DFT results

* face-centered cubic Pd, (111) slab, 4.5 Å film: DFT-PBEsol workfunction 5.36 eV; vs experiment: work function = 5.55 eV ((111) face)
* monoclinic CoGe (C2/m), (100) slab, 17.4 Å film: DFT-PBE workfunction 4.47 eV
* Se2Zr (P21/c), (100) slab, 6.4 Å film: DFT (LDA) workfunction 5.35 eV; vs experiment: Se2Zr (P-3m1): work function = 5.22 eV (single crystal, (001) face, photoemission)
* C54 Si2Ti (Fddd), (001) slab, 8.5 Å film: PW91 workfunction 3.73 eV; vs experiment: Si2Ti (Fddd): work function = 3.95 eV
* TaTe4, (110) film, about 9 Å thick, with S for the outermost Te: DFT-PBEsol workfunction 4.29 eV
* GaSn (P63/mmc), (10-10) slab, 7.6 Å film: DFT-PBE workfunction 4.06 eV
* Zr2N (P42/mnm), (100) surface, 13.4 Å film: DFT-PBE workfunction 3.29 eV
* marcasite-type OsSb2, (100) slab, 8.9 Å film: hybrid DFT (HSE06) workfunction 4.91 eV
* B20 RhGe (P213), (001) surface, 9.7 Å film: DFT-PBEsol workfunction 4.59 eV
* CdCl2-type Cl2Co, 2D form, 2 layers: vdW-DF-cx workfunction 6.13 eV
* In, (111)-oriented film, about 9 Å thick, with W for the outermost In: DFT-PBEsol workfunction 4.36 eV
* L12 NbRu3, (111) slab, 9.0 Å film: DFT-PBE workfunction 4.65 eV
* MoSi3C4 (P3m1), (11-20) surface, 4.7 Å film: WC workfunction 4.75 eV
* HfSTe (P3m1), sheet, 4 layers: PBE+D3(BJ) (remark: doubtful) workfunction 4.64 eV
* fluorite-type NiSi2, (111) slab, 6.3 Å film: DFT-PBE workfunction 4.56 eV; vs experiment: NiSi2 (Fm-3m): work function = 5.03 eV
* AgAl (R-3m), (11-20) surface, 10.2 Å film: WC workfunction 4.12 eV
* AlSb (I-4m2), (100) slab, 10.9 Å film: DFT (LDA) workfunction 4.41 eV; vs experiment: AlSb (zincblende, F-43m): work function = 4.86 eV
* CoP (Pnma), (100) surface, 12.5 Å film: DFT (LDA) workfunction 5.34 eV
* CHf, (001)-oriented film, about 12 Å thick: DFT (r2SCAN) workfunction 4.18 eV
* HfMo2Si6 (C222), (001) slab, 19.5 Å film: rev-vdW-DF2 workfunction 4.43 eV
* C2HfTa (P4/mmm), (110) slab, 4.6 Å film: BLYP workfunction 2.63 eV
* Ru2Si (Pnma), (100) slab, 5.2 Å film: DFT (r2SCAN) workfunction 4.35 eV
* GeNiPdSi (Pmc21), (010) slab, 6.1 Å film: DFT-PBE workfunction 4.22 eV
* orthorhombic P2W, (100) slab, 9.5 Å film: DFT-PBE workfunction 4.78 eV